First-principles data

Task: estimate the r²SCAN shifted to the HSE06 gap result for KSeO<sub>3</sub>F (P-3m1, No. 164).
Answer: refractive index n (λ → ∞) 1.48, electronic dielectric constant 2.18, real refractive index (589 nm) 1.49, zero-frequency electronic birefringence Δn(0) 0.075, refractive-index anisotropy at 589 nm 0.080 and Abbe coefficient 54

Q: What does r²SCAN+rVV10 shifted to the HSE06 gap give for In<sub>2</sub>ZrCl<sub>5</sub>F (I4mm, No. 107)?
A: The refractive index n (λ → ∞) is 2.03, the electronic dielectric constant is 4.12, the real refractive index (589 nm) is 2.11, the zero-frequency electronic birefringence Δn(0) is 0.012, the refractive-index anisotropy at 589 nm is 0.012 and the Abbe coefficient is 18.

Q: What does r²SCAN shifted to the HSE06 gap give for Ba<sub>3</sub>NbO<sub>6</sub> (P1, No. 1)?
A: The refractive index n (λ → ∞) is 2.04, the electronic dielectric constant is 4.18, the real refractive index (589 nm) is 2.18, the zero-frequency electronic birefringence Δn(0) is 0.231, the refractive-index anisotropy at 589 nm is 0.405 and the lowest photon energy with direct absorption coefficient α<sub>dir</sub> ≥ 1 μm⁻¹ is 2.44 eV.

Task: estimate the r²SCAN shifted to the HSE06 gap result for alpha-SrSiO<sub>3</sub>.
Answer: refractive index n (λ → ∞) 1.61, electronic dielectric constant 2.59, real refractive index (589 nm) 1.62, zero-frequency electronic birefringence Δn(0) 0.027, refractive-index anisotropy at 589 nm 0.028 and Abbe coefficient 70
Measurements on it find a refractive index of 1.599 (at 589 nm, least principal value, immersion method).

Q: What does r²SCAN+rVV10 shifted to the HSE06 gap give for MgSb<sub>4</sub>Se<sub>7</sub> (P-3m1, No. 164)?
A: The refractive index n (λ → ∞) is 4.29, the electronic dielectric constant is 18.4, the real refractive index (589 nm) is 5.27, the zero-frequency electronic birefringence Δn(0) is 0.259, the refractive-index anisotropy at 589 nm is 1.050 and the lowest photon energy with direct absorption coefficient α<sub>dir</sub> ≥ 1 μm⁻¹ is 0.93 eV.

Task: estimate the r²SCAN+rVV10 shifted to the HSE06 gap result for CrO2Cl2 (P21).
Answer: refractive index n (λ → ∞) 2.05, electronic dielectric constant 4.21, real refractive index (589 nm) 2.17, zero-frequency electronic birefringence Δn(0) 0.022, refractive-index anisotropy at 589 nm 0.069 and Abbe coefficient 11

Q: What does r²SCAN+rVV10 shifted to the HSE06 gap give for K<sub>3</sub>AsSe<sub>3</sub> (P2<sub>1</sub>3, No. 198)?
A: The refractive index n (λ → ∞) is 2.09, the electronic dielectric constant is 4.36, the real refractive index (589 nm) is 2.22, the Abbe coefficient is 9.2, the lowest photon energy with direct absorption coefficient α<sub>dir</sub> ≥ 1 μm⁻¹ is 3.01 eV and the theoretical E<sub>onset</sub> − E<sub>g</sub> is 0.01 eV.

Q: What does r²SCAN+U shifted to the HSE06 gap give for LiMnFeF<sub>6</sub> (P321, No. 150)?
A: The refractive index n (λ → ∞) is 1.61, the electronic dielectric constant is 2.59, the real refractive index (589 nm) is 1.67, the zero-frequency electronic birefringence Δn(0) is 0.016, the refractive-index anisotropy at 589 nm is 0.027 and the Abbe coefficient is 10.

Task: estimate the r²SCAN+U shifted to the HSE06 gap result for Ba<sub>2</sub>ScUO<sub>6</sub> (Fm-3m, No. 225).
Answer: refractive index n (λ → ∞) 2.02, electronic dielectric constant 4.10, real refractive index (589 nm) 2.06, Abbe coefficient 36, lowest photon energy with direct absorption coefficient α<sub>dir</sub> ≥ 1 μm⁻¹ 5.43 eV and theoretical E<sub>onset</sub> − E<sub>g</sub> 1.40 eV

Q: What does r²SCAN+rVV10 shifted to the HSE06 gap give for CsCrGeTe3 (P21/m)?
A: The refractive index n (λ → ∞) is 3.30, the electronic dielectric constant is 10.9, the real refractive index (589 nm) is 3.18, the zero-frequency electronic birefringence Δn(0) is 1.030, the refractive-index anisotropy at 589 nm is 0.640 and the lowest photon energy with direct absorption coefficient α<sub>dir</sub> ≥ 1 μm⁻¹ is 1.06 eV.

Q: What does r²SCAN shifted to the HSE06 gap give for Gd<sub>2</sub>HfO<sub>5</sub> (Pnma, No. 62)?
A: The refractive index n (λ → ∞) is 1.96, the electronic dielectric constant is 3.86, the real refractive index (589 nm) is 2.00, the zero-frequency electronic birefringence Δn(0) is 0.001, the refractive-index anisotropy at 589 nm is 0.001 and the Abbe coefficient is 44.

Q: What does r²SCAN shifted to the HSE06 gap give for OsGa<sub>3</sub> (P4<sub>2</sub>/mnm, No. 136)?
A: The refractive index n (λ → ∞) is 3.73, the electronic dielectric constant is 13.9, the real refractive index (589 nm) is 4.45, the zero-frequency electronic birefringence Δn(0) is 0.161, the refractive-index anisotropy at 589 nm is 0.560 and the lowest photon energy with direct absorption coefficient α<sub>dir</sub> ≥ 1 μm⁻¹ is 1.55 eV.

Q: What does r²SCAN+rVV10 shifted to the HSE06 gap give for Cd3ZnCl8 (R-3m)?
A: The refractive index n (λ → ∞) is 1.85, the electronic dielectric constant is 3.43, the real refractive index (589 nm) is 1.88, the zero-frequency electronic birefringence Δn(0) is 0.044, the refractive-index anisotropy at 589 nm is 0.047 and the Abbe coefficient is 39.

Task: estimate the r²SCAN+rVV10 shifted to the HSE06 gap result for alpha-BeCl<sub>2</sub> (Ibam, No. 72).
Answer: refractive index n (λ → ∞) 1.67, electronic dielectric constant 2.79, real refractive index (589 nm) 1.69, zero-frequency electronic birefringence Δn(0) 0.048, refractive-index anisotropy at 589 nm 0.050 and Abbe coefficient 59
As measured, BeCl2 (phase not stated) has a refractive index of 1.719 (293 K).

Q: What does r²SCAN+rVV10 shifted to the HSE06 gap give for Li<sub>2</sub>AgThCl<sub>8</sub> (P-1, No. 2)?
A: The refractive index n (λ → ∞) is 2.07, the electronic dielectric constant is 4.29, the real refractive index (589 nm) is 2.04, the zero-frequency electronic birefringence Δn(0) is 0.628, the refractive-index anisotropy at 589 nm is 0.373 and the lowest photon energy with direct absorption coefficient α<sub>dir</sub> ≥ 1 μm⁻¹ is 1.60 eV.

Task: estimate the r²SCAN shifted to the HSE06 gap result for Ba<sub>2</sub>(TeO<sub>2</sub>)(TeO<sub>3</sub>) (Pm, No. 6).
Answer: refractive index n (λ → ∞) 2.00, electronic dielectric constant 4.00, real refractive index (589 nm) 2.08, zero-frequency electronic birefringence Δn(0) 0.098, refractive-index anisotropy at 589 nm 0.121 and lowest photon energy with direct absorption coefficient α<sub>dir</sub> ≥ 1 μm⁻¹ 2.68 eV